At the r2SCAN meta-GGA level, orthorhombic SrScO(BO3) (space group Pnma, No. 62) shows a calculated VBM–CBM gap of 4.6 eV.
At the an optimally tuned hybrid with spin-orbit coupling level, monoclinic GeSi2O6 (space group C2, No. 5) shows a calculated VBM–CBM gap of 8.8 eV.
At the HSE06 hybrid DFT level, GaSiO3 (space group I41/a) shows a calculated VBM–CBM gap of 4.4 eV.
In the lab, In3AlP4 (alloy, P63mc) shows a band gap of 2.05 eV (nanostructure, 300 K, cathodoluminescence). According to HSE06 hybrid DFT, In3AlP4 (space group I-42m) has a calculated VBM–CBM gap of 2.0 eV.
According to r2SCAN meta-GGA, ScAgIn2 (space group P4/mmm) has a calculated VBM–CBM gap of 0.0 eV.
According to HSE06 hybrid DFT, La(CN2)F (space group Cmcm) has a calculated VBM–CBM gap of 3.9 eV.
According to HSE06 hybrid DFT, orthorhombic YRhO3 (space group Pnma, No. 62) has a calculated VBM–CBM gap of 2.6 eV.
At the HSE06 hybrid DFT level, KTaB2O6 (space group Pmn21) shows a calculated VBM–CBM gap of 5.3 eV.
At the HSE06 hybrid DFT level, monoclinic GeAsN3 (space group P21, No. 4) shows a calculated VBM–CBM gap of 4.0 eV.
At the HSE06 hybrid DFT level, orthorhombic HfSbTe (space group Immm, No. 71) shows a calculated VBM–CBM gap of 0.0 eV.
According to r2SCAN meta-GGA, monoclinic Ga2AlTe3 (space group C2/m, No. 12) has a calculated VBM–CBM gap of 1.7 eV.
At the DD-r²SCANH with spin-orbit coupling level, tolovkite (IrSbS) (space group P213) shows a calculated VBM–CBM gap of 1.9 eV.
According to HSE06 hybrid DFT, orthorhombic SrSbF5 (space group Pbcm, No. 57) has a calculated VBM–CBM gap of 6.2 eV.
At the r²SCAN+U level, Cu3SiO4 (space group Cccm) shows a calculated VBM–CBM gap of 1.1 eV.
At the r2SCAN meta-GGA level, tetragonal Hf3Re2Au (space group P4/mmm, No. 123) shows a calculated VBM–CBM gap of 0.0 eV.
In the lab, MgSiP2 (I-42d) shows a band gap of 2.2 eV. According to HSE06 hybrid DFT, chalcopyrite MgSiP2 (space group I-42d) has a calculated VBM–CBM gap of 2.0 eV.
According to r2SCAN meta-GGA, orthorhombic CaU2O6 (space group Immm, No. 71) has a calculated VBM–CBM gap of 0.6 eV.
Measurements on Ce3Pt3Bi4 (I-43d) find a band gap of 0.01 eV (cubic Y3Au3Sb4 type, small hybridization gap, from transport, activation-type resistivity). At the HSE06 hybrid DFT level, Ce3Pt3Bi4 (space group I-43d) shows a calculated VBM–CBM gap of 0.0 eV.
According to HSE06 hybrid DFT, Ca4Al6CrO16 (space group I-4) has a calculated VBM–CBM gap of 4.3 eV.
According to HSE06 hybrid DFT, monoclinic Ba3SeO6 (space group C2/m, No. 12) has a calculated VBM–CBM gap of 4.5 eV.
According to r²SCAN+rVV10, orthorhombic Cu2InS3 (space group Fdd2, No. 43) has a calculated VBM–CBM gap of 0.0 eV.
At the HSE06 hybrid DFT level, orthorhombic BaMnS2 (space group Pnma, No. 62) shows a calculated VBM–CBM gap of 2.8 eV.
At the DD-r²SCANH with spin-orbit coupling level, tetragonal La2ReO5 (space group I4/m, No. 87) shows a calculated VBM–CBM gap of 2.6 eV.
Experiment gives LaGaO3 (Pnma) a band gap of 4.4 eV (orthorhombic perovskite). According to DD-RSH-CAM with spin-orbit coupling, orthorhombic LaGaO3 (space group Pnma) has a calculated VBM–CBM gap of 6.5 eV.